At the hybrid DFT (HSE06) level, the Ta-Ru compound Ta₃Ru [P4/mmm] shows a density of states within about 0.2 eV of the Fermi energy of 0.297 states/eV per atom and an average vF of 7.292 10⁵ m/s.
According to r2SCAN+D3(BJ)-ATM, PdMoGeSi [Pmn2₁] has a density of states within about 0.2 eV of the Fermi energy of 0.642 states/eV per atom.
At the DFT (LDA) level, NiCoGeSi [Pmn2₁] (remark: doubtful) shows a density of states within about 0.2 eV of the Fermi energy of 0.340 states/eV per atom.
At the DFT (LDA) level, ruthenium iridium lead oxide (RuIrPbO₆) [P312] (at 8 GPa) shows a density of states within about 0.2 eV of the Fermi energy of 0.717 states/eV per atom and a largest on-site spin moment of 0.006 μ_B.
According to HSE12, yttrium indium selenide (Y₂In₂Se) [R3̄m] has a density of states within about 0.2 eV of the Fermi energy of 0.186 states/eV per atom.
According to optB86b-vdW, the Ta-Co compound Ta₄Co₃ [P6/mmm] has a density of states within about 0.2 eV of the Fermi energy of 0.948 states/eV per atom.
At the DFT (LDA) level, titanium germanide (Ti₇Ge) [Pm3̄] shows a density of states within about 0.2 eV of the Fermi energy of 1.701 states/eV per atom.
At the DFT-PBEsol level, MgLaPt2Al2 [P-3m1] shows a density of states within about 0.2 eV of the Fermi energy of 0.615 states/eV per atom, a Hill shear modulus of 28.35 GPa, a Young's modulus (Voigt–Reuss–Hill average) of 77.89 GPa, an elastic stiffness constant C11 of 185.7 GPa, an elastic stiffness constant C12 of 96.25 GPa and an elastic stiffness constant C13 of 70.69 GPa.
At the hybrid DFT (HSE06) level, calcium ruthenium rhodium arsenide (CaRuRhAs₂) [I4̄m2] shows a density of states within about 0.2 eV of the Fermi energy of 0.257 states/eV per atom, a Hill shear modulus of 63.11 GPa, a Young's modulus (Voigt–Reuss–Hill average) of 158.7 GPa, an elastic stiffness constant C11 of 230.8 GPa, an elastic stiffness constant C12 of 96.41 GPa and an elastic stiffness constant C13 of 67.13 GPa.
At the SCAN level, the Y-Cu-Ga compound Y₂CuGa [Fm3̄m] shows a density of states within about 0.2 eV of the Fermi energy of 0.604 states/eV per atom and an average vF of 3.449 10⁵ m/s.
According to r2SCAN+rVV10, the Fe-Co compound Fe₂Co [I4/mmm] (at 16 GPa) has a density of states within about 0.2 eV of the Fermi energy of 0.386 states/eV per atom, an average vF of 5.630 10⁵ m/s, a spin polarization around the Fermi energy of -31.70 % and a largest on-site spin moment of 2.836 μ_B.
According to r2SCAN+rVV10, Fe3Ge [Fm-3m] (-2.4% uniaxial strain along [111]) has a density of states within about 0.2 eV of the Fermi energy of 0.737 states/eV per atom, an average vF of 3.729 10⁵ m/s, a spin polarization around the Fermi energy of -47.79 %, a largest on-site spin moment of 2.692 μ_B, a ΔE vs. the undeformed cell of 5.550 meV per atom and a uniaxial stress σ (positive in tension) of -6.984 GPa. In the lab, unstrained Fe3Ge (Pm-3m) shows an ordered moment of 2.2 μB (for Fe, magnetization and Mossbauer spectroscopy).